Q: What does Boltzmann transport at a constant relaxation time (r²SCAN's bands fitted to HSE06's, with spin-orbit coupling) give for P4Se3 [Pnma]?
A: The hole transport effective mass at 600 K and a carrier density of 10²¹ cm⁻³ is 3.48 m0, the Seebeck coefficient at 600 K and a hole concentration of 10²¹ cm⁻³ in the constant relaxation time approximation is 108 μV/K, the n-type power factor anisotropy at 600 K (best-axis peak over worst-axis value at the same doping) is 3.0, the peak σS² along the most favourable axis relative to σS² along the least favourable axis at equal p-type doping (600 K) is 4.8, the Fermi surface complexity factor at an electron concentration of 10²¹ cm⁻³ and 600 K is 0.5 and the p-type Fermi surface complexity factor Nv*K* (10²¹ cm⁻³, 600 K) is 0.4.

Q: What does r²SCAN, quasi-harmonic to first order give for Hf3TiAl3 [P6mm]?
A: The direction-averaged linear expansion coefficient αL(300 K) computed with the r2SCAN functional is 7.8 ×10⁻⁶ K⁻¹, the average linear thermal expansion coefficient from 300 to 1000 K calculated with r2SCAN is 8.3 ×10⁻⁶ K⁻¹, the r2SCAN-calculated mean Grüneisen constant at 300 K is 1.36 and the isochoric temperature derivative of pressure at 300 K from r2SCAN is 2.84 MPa/K.

Q: What does DFT-r2SCAN give for orthorhombic AlN [Pbam, #55]?
A: The net spin moment is 0.0 μ_B/atom.

Task: estimate the DFT-r2SCAN result for monoclinic SnWO4 [P2_1/c, #14].
Answer: formation energy from the elements -2.0 eV/atom
Experiment gives SnWO4 (phase not stated) a formation enthalpy of -1163 kJ/mol, or -2.009 eV/atom (298 K).

Task: estimate the derived from AMSET without the carriers' screening of phonons (r²SCAN's bands fitted to HSE06's, with spin-orbit coupling), and from the phonons' Boltzmann equation (r²SCAN) result for rhombohedral Co3RhSn3Ge3Te6 [R3, #146].
Answer: peak dimensionless figure of merit for electron carriers at 300 K with the calculated phonon thermal conductivity κph 0.16

Task: estimate the DFT-r2SCAN result for trigonal KCd4ScTe6 [P-3m1, #164].
Answer: volume 35 Å3/atom

Q: What does HSEsol give for HgZnSi2As4 [I-4] (remark: without LO-TO splitting)?
A: The maximum zone-center phonon frequency (no LO-TO splitting) is 414 cm⁻¹.

Task: estimate the DFT-r2SCAN result for tetragonal La2SnSe [P4/mmm, #123].
Answer: ω_log (r2SCAN) 12.4 meV and product λ⟨ω²⟩ of EPC constant and mean square phonon frequency 21 meV²

Task: estimate the DFT-r2SCAN result for orthorhombic Gd3ScO6 [Cmc2_1, #36] (remark: without LO-TO splitting).
Answer: maximum zone-center phonon frequency (no LO-TO splitting) 642 cm⁻¹

Q: What does DFT-r2SCAN give for tetragonal Mg4Ag3 [I4/mmm, #139]?
A: The spectral bandwidth of optical hyperbolicity is 0.00 eV, the C* (CIE L*C*h) is 4, the color coordinate L* is 92, the red–green coordinate a* is -3, the color coordinate b* is 3 and the minimum plasma energy over polarizations is 7.67 eV.

Q: What does DFT-r2SCAN give for monoclinic Sr2Si5N8 [Cc, #9]?
A: The compression modulus is 174 GPa.

Task: estimate the DFT-HSE06 result for rhombohedral TlAgBi2SnSe2S3 [R3m, #160].
Answer: theoretical bandgap 0.5 eV

Task: estimate the DFT-r2SCAN result for Cr4AlB4 [Immm].
Answer: net spin moment 0.0 μ_B/atom

Q: What does DFT-r2SCAN give for tetragonal HfNb2VC3N [P4/mmm, #123]?
A: The formation energy from the elements is -0.9 eV/atom.

Task: estimate the DFT-r2SCAN result for NaLaSn [F-43m].
Answer: crystal density 4.37 g/cm3, E_hull (compound itself excluded from the hull) 137 meV per atom and crystal binding energy relative to isolated atoms 3.29 eV/atom

Q: What does r²SCAN+rVV10 give for the (001) surface of tetragonal LiSrAgSiS4 [I-4, #82]?
A: The surface energy γ is 0.7 J/m2.

Task: estimate the HSE06, on the structure from r²SCAN result for hexagonal GaN [P6_3mc, #186].
Answer: ion-clamped dielectric constant from the HSE06 hybrid functional 4.10
Experiment gives GaN (wurtzite, P63mc) an electronic permittivity of 5.35 (high-frequency).

Task: estimate the r²SCAN+rVV10 with independent particles and HSE06's gap, where absorption reaches 1 per μm result for monoclinic DyS2 [P2_1/c, #14] (remark: by direct transitions alone, 1.69 eV above the indirect gap).
Answer: absorption onset (α = 1 μm⁻¹) 2.69 eV

Task: estimate the perturbation theory (r²SCAN) result for Ag2Ga2Te3Se [C2].
Answer: ε_inf specified in the AMSET settings 9.4

Q: What does DFT-r2SCAN give for hexagonal MnNb3S6 [P6_322, #182]?
A: The rigidity modulus is 52 GPa and the Young's modulus is 127 GPa.

Q: What does MPB, on r²SCAN with the gap of HSE06 give for monoclinic Li2AsP [P2_1/c, #14] (gap: HSE06, wavelength: 1550, height: 310)?
A: The minimum pitch between two waveguides at 1550 nm is 1090 nm.

Q: What does DFT-r2SCAN give for the (320) surface of orthorhombic BeSiP2 [Pca2_1, #29]?
A: The surface energy γ is 1.2 J/m2.

Q: What does r²SCAN+rVV10 give for orthorhombic SrCuScTe3 [Cmcm, #63]?
A: The volume is 27 Å3/atom.

Task: estimate the revTPSS result for cubic NaAg2 [Fd-3m, #227].
Answer: theoretical bandgap 0.0 eV
Experimentally, it has a band gap of 0 eV (a metal, no gap).

Task: estimate the DFT-r2SCAN result for orthorhombic K2HfSi3O9·H2O [P2_12_12_1, #19].
Answer: compression modulus 49 GPa

Q: What does r²SCAN+rVV10 give for the (210) surface of olivine-type Li2ZnBr4?
A: The surface energy γ is 0.2 J/m2.

Q: What does DFT-r2SCAN give for tetragonal ZnAu2SiTe4 [I-42m, #121]?
A: The formation energy from the elements is -0.1 eV/atom.

Task: estimate the r²SCAN+rVV10 result for tetragonal InAlS2 [I4/mcm, #140].
Answer: net spin moment 0.0 μ_B/atom

Task: estimate the phonons alone in r²SCAN, at 300 K result for trigonal Hf2CH2 [P-3m1, #164].
Answer: electron MFP at 300 K from r²SCAN 27.8 nm

Q: What does r²SCAN+U+rVV10 give for scacchite (MnCl2) [R-3m]?
A: The compression modulus is 24 GPa.
In experiments on it, the bulk modulus is 17.8 GPa.

Q: What does r²SCAN+U give for orthorhombic Ba4NiO5 [Immm, #71]?
A: The volume is 18 Å3/atom.

Task: estimate the DFT-r2SCAN result for trigonal NiPt5H2 [P-3m1, #164] (spin polarization neglected).
Answer: crystal density 18.74 g/cm3, crystal binding energy relative to isolated atoms 4.62 eV/atom and total density of states (TDOS) at EF 1.051 per eV per atom